DFT results

[LDA] Mg3ZnO4 (P3m1, trigonal): volume = 12 Å³ per atom
[PET-OMAD-S (machine-learned potential)] Sn4Ge3C (P-43m): volume = 25 Å³ per atom
[LDA] CoNi3Si2 (P21/m, monoclinic): volume = 10 Å³ per atom
[GGA-PBE] PdAu (R-3m, rhombohedral): volume = 17 Å³ per atom
[WC] BaSe2 (C2/c, monoclinic): volume = 32 Å³ per atom; vs lab value: volume 33.10 Å³/atom (diffraction)
[PET-MAD-S 1.6+D3(BJ) (machine-learned potential)] WMoS2Se2 (Pm): volume = 19 Å³ per atom
[GGA-PBEsol] TiGeSi2N4O2 (P1, triclinic): volume = 13 Å³ per atom
[PET-MAD-S 1.6 (machine-learned potential)] GaAlAs2 (Pmn21, orthorhombic): volume = 23 Å³ per atom
[GGA-PBE] HfO2 (P42/nmc): volume = 11 Å³ per atom; vs lab value: HfO2 (P21/c): volume 11.53 Å³/atom (diffraction)
[MACE-MPA-0 (machine-learned potential)] In2GaAl4PAs6 (Cm, monoclinic): volume = 25 Å³ per atom
[GGA-PBE] tetragonal AgGaS2: volume = 22 Å³ per atom; vs lab value: volume 21.15 Å³/atom (diffraction)
[MACE-MPA-0 (machine-learned potential)] D022 VAl3 (I4/mmm): volume = 14 Å³ per atom